Computed values

Within r2SCAN+rVV10, RbMnS2 (space group C2/c) is found to have an average volume per atom of 27.4 A^3/atom.
cubic perovskite CsEuCl$_{3}$ was studied in r2SCAN+rVV10, where its average volume per atom equals 34.8 A^3/atom.
LiAlSe2 (space group No. 122) was studied in HSE06 hybrid DFT, where its average volume per atom equals 23.3 A^3/atom.
HfSe$_{3}$ (space group P2$_{1}$/m) was studied in HSE06 hybrid DFT, where its theoretical minimum direct energy gap equals 1.30 eV.
Within HSE06 hybrid DFT, half-Heusler YPdBi is found to have a theoretical bandgap of 0.31 eV. In the lab, it shows a band gap of 0.1 eV (4.6 K, scanning tunnelling spectroscopy).
RuRhSb2 (space group Pmn21) (element: Sb) was studied in r2SCAN+rVV10, harmonic, where its r2SCAN wavenumber of the lowest Γ-point optical phonon (negative when imaginary) equals 86 cm^-1, its highest Γ-point phonon frequency without LO-TO splitting (r2SCAN) equals 244 cm^-1, its min. cell-doubling phonon freq. (r2SCAN, imaginary as negative) equals 63 cm^-1, its frequency of the most unstable phonon mode from r2SCAN (negative, or 0 if all modes are stable) equals 0 cm^-1, its highest frequency in the r²SCAN phonon dispersion equals 251 cm^-1 and its r²SCAN mean phonon frequency equals 160 cm^-1.
Pb3MgNb2O9 (space group Cmmm) was studied in r2SCAN meta-GGA, where its heat of formation equals -2.28 eV per atom.
Ba$_{2}$FeNbO$_{6}$ (space group P4/mmm) was studied in r2SCAN meta-GGA, where its effective mass of electrons equals 2.54 m_0.